First-principles data

TaSb2 (I4/mcm); LDA; computed band gap 0.00 eV [expt.: TaSb2 (C2/m): band gap = 0 eV (a metal, no gap)]
Nowotny–Juza LiZnN, under biaxial strain of +3% in the (111) plane; GW (G0W0@PBEsol) (remark: doubtful: a single step from semilocal orbitals may not be sound here); computed band gap 1.08 eV [expt.: unstrained LiZnN (F-43m): band gap = 1.98 eV (photoacoustic spectroscopy)]
Ni3Si (Pm-3m), -2.4% axial strain along [110] at fixed cross-section; PBE; computed band gap 0.00 eV [expt.: unstrained Ni3Si (Pm-3m): band gap = 0 eV (metallic, no gap)]
In2AlP2Sb (I-4m2); PBEsol; hole mass (harmonic mean over directions) 0.117 m_e; shear modulus (Hill average) 28.47 GPa; Young's modulus (Hill average) 74.12 GPa; elastic constant C11 112.4 GPa; elastic constant C12 30.47 GPa